Simulation summary

In experiments on SnSe (Fm-3m), the volume is 27.27 Å³/atom (diffraction). When rock-salt SnSe is calculated with RPBE, the atomic volume is 28.8 A^3/atom.
When AgScNb₂O₇ in I4̄m2 (under 2.5 GPa) is calculated with PW91, the atomic volume is 14.1 A^3/atom.
When PbZrCO in P3m1 is calculated with rev-vdW-DF2, the atomic volume is 19.0 A^3/atom.
We ran DFT-LDA on LaAgSTe in P2₁/c ((010)-plane biaxial strain: -0.8%) and found that its atomic volume is 23.8 A^3/atom.
When NiMo₂ in P3̄m1 is calculated with DFT (PBEsol), the atomic volume is 13.9 A^3/atom.
We ran DFT (PBE) on Nb₂CuCo in P4/mmm (uniaxial strain ∥ [110]: -2%) and found that its atomic volume is 14.6 A^3/atom.
When In₄Ga₂P₃As₃ in Cm ((001)-plane biaxial strain: -1%) is calculated with DFT (PBEsol), the atomic volume is 24.5 A^3/atom.
We ran PET-OMat-S (machine-learned potential) on TaNb₃As₂P₂ in Cm ((010)-plane biaxial strain: +1.5%) and found that its atomic volume is 17.2 A^3/atom.
We ran PET-OMAD-S (machine-learned potential) on Hf₂CN in C2 ((001)-plane biaxial strain: +2.25%) and found that its atomic volume is 12.2 A^3/atom.
When LaYAl2O6 in I-42m (+1% biaxial strain in the (100) plane) is calculated with r²SCAN+D3(BJ), the atomic volume is 10.6 A^3/atom.
We ran GFN1-xTB (tight binding) on W₃MoSSe₇ in P3m1 ((0001)-plane biaxial strain: +1%) and found that its atomic volume is 19.1 A^3/atom.
When MnFeCo3Ni3 in P-4m2 is calculated with DFT (r2SCAN), the atomic volume is 11.2 A^3/atom.
Experimentally, unstrained NiSi (Pnma) has a volume of 12.10 Å³/atom (diffraction). We ran PET-OMat-S (machine-learned potential) on NiSi in Pmmn (uniaxial strain ∥ [010]: +2.4%) and found that its atomic volume is 11.6 A^3/atom.
Experimentally, Ti (P63/mmc) has a volume of 17.64 Å³/atom (diffraction). We ran GFN1-xTB (tight binding) on omega-phase Ti and found that its atomic volume is 18.2 A^3/atom.
In experiments on unstrained KNbO3 (P4mm), the volume is 12.98 Å³/atom (diffraction). When rhombohedral perovskite KNbO₃ (uniaxial strain ∥ [112̄0]: +0.5%) is calculated with MACE-MPA-0 (machine-learned potential), the atomic volume is 13.7 A^3/atom.
We ran DFT (PBE) on Sn₂ZrTiO₆ in Amm2 and found that its atomic volume is 14.2 A^3/atom.
When GaBi in R-3m is calculated with DFT (PBE), the atomic volume is 26.9 A^3/atom.
Experimentally, BaNbO3 (Pm-3m) has a volume of 13.18 Å³/atom (diffraction). We ran MACE-MPA-0 (machine-learned potential) on cubic perovskite BaNbO3 in Pm-3m and found that its atomic volume is 14.3 A^3/atom.
In the lab, Cs2AgInCl6 (Fm-3m) shows a volume of 28.68 Å³/atom (213 K, diffraction). When Cs₂AgInCl₆ double perovskite is calculated with MACE-MPA-0+D3(BJ) (machine-learned potential), the atomic volume is 29.3 A^3/atom.
When unstrained CdSe (P63mc) is measured, the volume is 28.05 Å³/atom (diffraction). We ran DFT (PBEsol) on wurtzite CdSe in P63mc (+2% uniaxial strain along [0001]) and found that its atomic volume is 28.5 A^3/atom.
When Ga₆AsSb₅ in Cm ((001)-plane biaxial strain: +0.5%) is calculated with DFT (r2SCAN), the atomic volume is 28.0 A^3/atom.
We ran DFT (PBE) on YIn₂N₃ in Immm and found that its atomic volume is 13.6 A^3/atom.
When RuRhAl₂ in Fm3̄m is calculated with DFT (PBE), the atomic volume is 13.5 A^3/atom.
When CoNiSi4 in C2/m (+1.5% uniaxial strain along [001]) is calculated with DFT (PBE), the atomic volume is 13.1 A^3/atom.
We ran DFT (r2SCAN) on YAu₂Tl in Fm3̄m and found that its atomic volume is 21.8 A^3/atom.
When GeSi₂ in Cm (uniaxial strain ∥ [010]: -2%) is calculated with DFT (PBEsol), the atomic volume is 20.6 A^3/atom.
When SnGeO4 in P21/c (-0.5% biaxial strain in the (001) plane) is calculated with DFT (PBEsol), the atomic volume is 10.7 A^3/atom.
In the lab, C (Fd-3m) shows a volume of 5.67 Å³/atom (diffraction). When C in Fd-3m is calculated with PBEsol+SOC, the atomic volume is 5.6 A^3/atom.
We ran DFT (PBE) on Co2PdPtCu4 in P4mm and found that its atomic volume is 12.7 A^3/atom.
When ordered Cd₀.₅Zn₀.₅S in P3m1 ((0001)-plane biaxial strain: +1%) is calculated with Stillinger-Weber (force field), the atomic volume is 22.4 A^3/atom.
We ran PET-OMat-S+D3(BJ) (machine-learned potential) on AlGaN2 in P4/mmm and found that its atomic volume is 8.9 A^3/atom.
We ran PET-OMat-S (machine-learned potential) on RuCoAl₂ in P4/mmm (under 9 GPa) and found that its atomic volume is 12.1 A^3/atom.